compound; symmetry; case; method; remark; result; measured
trigonal VCrGaC; P-3m1; -; PET-OMat-S (machine-learned potential); -; "elastic stiffness coefficient c44 137.2 GPa; Poisson's ratio from the Hill-averaged bulk and shear moduli 0.216; longitudinal acoustic velocity (polycrystalline average) 6.901 km s⁻¹; polycrystalline transverse sound velocity 4.153 km s⁻¹; Debye temperature from elastic constants 604.1 K"; -
LaYMgGa; P4mm; -; PET-OMat-S (machine-learned potential); -; "elastic stiffness coefficient c44 37.07 GPa; ω_max(Γ) of the simulation cell 197.6 cm⁻¹; Poisson's ratio from the Hill-averaged bulk and shear moduli 0.288; longitudinal acoustic velocity (polycrystalline average) 3.763 km s⁻¹; polycrystalline transverse sound velocity 2.052 km s⁻¹; Debye temperature from elastic constants 227.0 K"; -
tetragonal LaPtCuZn2; P4/nmm; -; PET-OMAD-S (machine-learned potential); doubtful: it relaxed to a cell whose proportions differ from the given one's by over 8%; "elastic stiffness coefficient c44 14.00 GPa; ω_max(Γ) of the simulation cell 203.6 cm⁻¹; Poisson's ratio from the Hill-averaged bulk and shear moduli 0.437; longitudinal acoustic velocity (polycrystalline average) 3.332 km s⁻¹; polycrystalline transverse sound velocity 1.117 km s⁻¹; Debye temperature from elastic constants 143.5 K"; -
trigonal Y3AsTe2; P-3m1; -; MACE-MPA-0 (machine-learned potential); -; "elastic stiffness coefficient c44 50.49 GPa; ω_max(Γ) of the simulation cell 182.0 cm⁻¹; Poisson's ratio from the Hill-averaged bulk and shear moduli 0.278; longitudinal acoustic velocity (polycrystalline average) 4.266 km s⁻¹; polycrystalline transverse sound velocity 2.367 km s⁻¹; Debye temperature from elastic constants 259.3 K"; -
hexagonal IrGe; P6_3/mmc; -; PET-OMat-S (machine-learned potential); -; "elastic stiffness coefficient c44 107.5 GPa; ω_max(Γ) of the simulation cell 208.4 cm⁻¹; Poisson's ratio from the Hill-averaged bulk and shear moduli 0.345; longitudinal acoustic velocity (polycrystalline average) 4.500 km s⁻¹; polycrystalline transverse sound velocity 2.189 km s⁻¹; Debye temperature from elastic constants 286.8 K"; IrGe (Pnma): Debye temperature = 160 K (polycrystal, calorimetric, T^3 term of normal-state low-temperature heat capacity)
tetragonal TiNbAl2; P4/mmm; 2 + 2 superlattice; DFT (r2SCAN); -; elastic stiffness coefficient c44 120.0 GPa; -
rhombohedral Nb2RuCo3; R-3m; -; PET-OMat-S (machine-learned potential); -; "elastic stiffness coefficient c44 96.54 GPa; Poisson's ratio from the Hill-averaged bulk and shear moduli 0.308; longitudinal acoustic velocity (polycrystalline average) 6.098 km s⁻¹; polycrystalline transverse sound velocity 3.209 km s⁻¹; Debye temperature from elastic constants 449.3 K"; -
MgZnPd6Cu4; P-3m1; 1 + 1 superlattice; SevenNet-l3i5 (machine-learned potential); -; "elastic stiffness coefficient c44 24.86 GPa; Poisson's ratio from the Hill-averaged bulk and shear moduli 0.420; longitudinal acoustic velocity (polycrystalline average) 4.174 km s⁻¹; polycrystalline transverse sound velocity 1.548 km s⁻¹; Debye temperature from elastic constants 216.2 K"; -
trigonal Ni4CuAu; P-3m1; 1 + 1 superlattice; SevenNet-l3i5 (machine-learned potential); -; "elastic stiffness coefficient c44 45.52 GPa; Poisson's ratio from the Hill-averaged bulk and shear moduli 0.347; longitudinal acoustic velocity (polycrystalline average) 4.225 km s⁻¹; polycrystalline transverse sound velocity 2.046 km s⁻¹; Debye temperature from elastic constants 295.2 K"; -
trigonal GaAlSeS; P3m1; -; SevenNet-0+D3(BJ) (machine-learned potential); -; "elastic stiffness coefficient c44 5.83 GPa; Poisson's ratio from the Hill-averaged bulk and shear moduli 0.265"; -
trigonal NaScS2; P3m1; -; MACE-MPA-0 (machine-learned potential); -; "elastic stiffness coefficient c44 17.30 GPa; Poisson's ratio from the Hill-averaged bulk and shear moduli 0.258; longitudinal acoustic velocity (polycrystalline average) 5.628 km s⁻¹; polycrystalline transverse sound velocity 3.215 km s⁻¹; Debye temperature from elastic constants 387.7 K"; -
tetragonal CoRu2Sb; P4/mmm; -; PET-OMat-S (machine-learned potential); not the ground state; "elastic stiffness coefficient c44 99.64 GPa; ω_max(Γ) of the simulation cell 231.4 cm⁻¹; Poisson's ratio from the Hill-averaged bulk and shear moduli 0.331; longitudinal acoustic velocity (polycrystalline average) 5.085 km s⁻¹; polycrystalline transverse sound velocity 2.557 km s⁻¹; Debye temperature from elastic constants 348.0 K"; -
trigonal PdCuIn2Bi; P3m1; -; MACE-MPA-0 (machine-learned potential); -; "elastic stiffness coefficient c44 12.93 GPa; ω_max(Γ) of the simulation cell 139.6 cm⁻¹; Poisson's ratio from the Hill-averaged bulk and shear moduli 0.405; longitudinal acoustic velocity (polycrystalline average) 2.984 km s⁻¹; polycrystalline transverse sound velocity 1.190 km s⁻¹; Debye temperature from elastic constants 143.2 K"; -
RuPtCoNi2Al3; R3m; 1 + 1 superlattice; MACE-MPA-0 (machine-learned potential); -; "elastic stiffness coefficient c44 40.33 GPa; ω_max(Γ) of the simulation cell 309.4 cm⁻¹; Poisson's ratio from the Hill-averaged bulk and shear moduli 0.393; longitudinal acoustic velocity (polycrystalline average) 5.197 km s⁻¹; polycrystalline transverse sound velocity 2.183 km s⁻¹; Debye temperature from elastic constants 313.6 K"; -
tetragonal Nb5RuSiGe; P-4m2; 2 + 2 superlattice; MACE-MPA-0 (machine-learned potential); -; "elastic stiffness coefficient c44 60.96 GPa; Poisson's ratio from the Hill-averaged bulk and shear moduli 0.329; longitudinal acoustic velocity (polycrystalline average) 6.042 km s⁻¹; polycrystalline transverse sound velocity 3.053 km s⁻¹; Debye temperature from elastic constants 401.7 K"; -
Ca4Cu3Ag3Ga2; R-3m; 1 + 1 superlattice; PET-OMat-S (machine-learned potential); -; "elastic stiffness coefficient c44 19.88 GPa; Poisson's ratio from the Hill-averaged bulk and shear moduli 0.301; longitudinal acoustic velocity (polycrystalline average) 4.054 km s⁻¹; polycrystalline transverse sound velocity 2.161 km s⁻¹; Debye temperature from elastic constants 263.6 K"; -